First-principles data

In experiments on CdCr2S4 (Fd-3m), the saturation moment per atom is 0.8286 μB (single crystal, 4.5 K, SQUID magnetometry at 1 T). Calculations on spinel CdCr2S4 [Fd-3m] (spins ferromagnetic) with r²SCAN yield a magnetic moment per atom of 0.86 μB/atom.
With GGA-PBEsol, we obtain for monoclinic V₃TiO₈ [C2/m] (+1.5% shear strain between [100] and [010]) a near-Fermi-level density of states (DOS, window half-width ≈ 0.4 eV) of 0.504 states/eV per atom, a near-EF spin polarization of 78.83 %, a maximum site-projected spin moment of 0.769 μB, a strain energy per atom of 0.878 meV atom⁻¹ and a shear stress of 1.877 GPa.
With BLYP, we obtain for orthorhombic VHfSiGe [Pmm2] a ΔHf of -0.06 eV atom⁻¹.
With PET-OMat-S (machine-learned potential), we obtain for trigonal Ge₅Si₃ [P3m1] (+2.4% biaxial strain in the (0001) plane) a strain energy per atom of 12.86 meV atom⁻¹ and a mean biaxial stress (tension positive) of 3.624 GPa.
With GGA-PBE, we obtain for tetragonal Al₁₂Mn₄LuMg₁₂ [I4̄2m] an atomic volume of 18.6 Å³/atom.
When CrLiS2 (P-3m1) is measured, the volume is 15.57 Å³/atom (diffraction). With PET-OMat-S (machine-learned potential), we obtain for trigonal CrLiS₂ [P3̄m1] (remark: not the ground state) an atomic volume of 15.9 Å³/atom.
With PBEsol+SOC, we obtain for MgAgAs-type SnAuLu a ΔHf of -0.85 eV atom⁻¹.
With GGA-PBE, we obtain for shcherbinaite (V₂O₅) (+0.5% biaxial strain in the (100) plane) a mh* (harmonic average over directions) of 3.490 m_0, a strain energy per atom of 0.200 meV atom⁻¹ and a mean biaxial stress (tension positive) of 0.442 GPa.
Calculations on trigonal Hf₂SSe₃ [P3m1] (+1.2% uniaxial strain along [11-20]) with PBE+D3(BJ) yield a mean transverse normal strain of -0.217 %.
Experimentally, Cu (Fm-3m) has a shear modulus of 46 GPa (99.90% pure), a Young's modulus of 130 GPa (soft), a C11 of 169 GPa (cubic, single crystal, 298 K, adiabatic) and a C12 of 121.4 GPa (A1, single crystal, 298 K, adiabatic). With GGA-PBE, we obtain for Cu a near-Fermi-level density of states (DOS, window half-width ≈ 0.2 eV) of 0.301 states/eV per atom, a Fermi velocity averaged over the Fermi surface of 11.08 10⁵ m/s, a Voigt–Reuss–Hill shear modulus of 48.19 GPa, a polycrystalline Young's modulus (Hill) of 129.2 GPa, an elastic constant C11 of 168.5 GPa and an elastic constant C12 of 118.6 GPa.
With r²SCAN, we obtain for ScInN2 [Pmn21] (remark: doubtful) a mh* (harmonic average over directions) of 1.085 m_0.
Calculations on InAl3O6 [C2/m] with vdW-DF2 yield a ΔHf of -2.82 eV atom⁻¹.
With GGA-PBE, we obtain for L11 AgPt [R3̄m] a near-Fermi-level density of states (DOS, window half-width ≈ 0.2 eV) of 0.414 states/eV per atom and a Fermi velocity averaged over the Fermi surface of 8.175 10⁵ m/s.
With rev-vdW-DF2, we obtain for a nanosheet of WSe₂ (on the lattice of WS2) a conduction band minimum below the vacuum level of 3.65 eV.
Calculations on monoclinic VMnAgF₆ [C2] with PBE+U yield an atomic volume of 14.8 Å³/atom.
With GFN1-xTB (tight binding), we obtain for a sheet of NbMoS4 (-1% biaxial strain in its plane) a near-Fermi-level density of states (DOS, window half-width ≈ 0.2 eV) of 0.777 states/eV per atom, a strain energy per atom of 1.611 meV atom⁻¹ and a mean in-plane 2D stress (positive = tensile) of -0.978 N/m.
Calculations on orthorhombic Al₄Cu₂NiAg [Pmmm] (+4.5% biaxial strain in the (001) plane) with GGA-PBE (remark: doubtful) yield a strain energy per atom of 15.45 meV atom⁻¹.
With GGA-PBEsol, we obtain for monoclinic GeSi₂ [Cm] an a of 14.48 Å, a lattice parameter b of 3.890 Å, a c-axis length of 9.293 Å, a D_calc of 3.400 g/cm3, a mean distance to the closest neighbouring atom of 2.368 Å and an angle between the a and c axes of the conventional cell of 106.0 degrees.
Calculations on trigonal NbTaN [P3m1] (+0.5% uniaxial strain along [0001]) with GGA-PBE yield a near-Fermi-level density of states (DOS, window half-width ≈ 0.2 eV) of 0.406 states/eV per atom, a Fermi velocity averaged over the Fermi surface of 6.161 10⁵ m/s, a strain energy per atom of 0.280 meV atom⁻¹ and a uniaxial stress (tension positive) of 1.355 GPa.
Calculations on Al2PAs [R3m] (-1% uniaxial strain along [1-100]) with GGA-PBEsol yield a strain energy per atom of 0.790 meV atom⁻¹ and a uniaxial stress (tension positive) of -1.134 GPa.
Calculations on rhombohedral InScO₃ [R32] (-4.5% biaxial strain in the (0001) plane) with RPBE yield an atomic volume of 12.4 Å³/atom.
With PBE0@PBE, we obtain for In2GaAlO6 [R3] a calculated lowest direct bandgap of 4.256 eV.
Calculations on monoclinic Al₇Ni₄Co [P2/m] (at 4 GPa) with PET-MAD-S 1.6 (machine-learned potential) yield an atomic volume of 13.9 Å³/atom.
Calculations on rhombohedral Cd₃HgMgS₅ [R3m] with GGA-PBEsol yield a mh* (harmonic average over directions) of 0.273 m_0.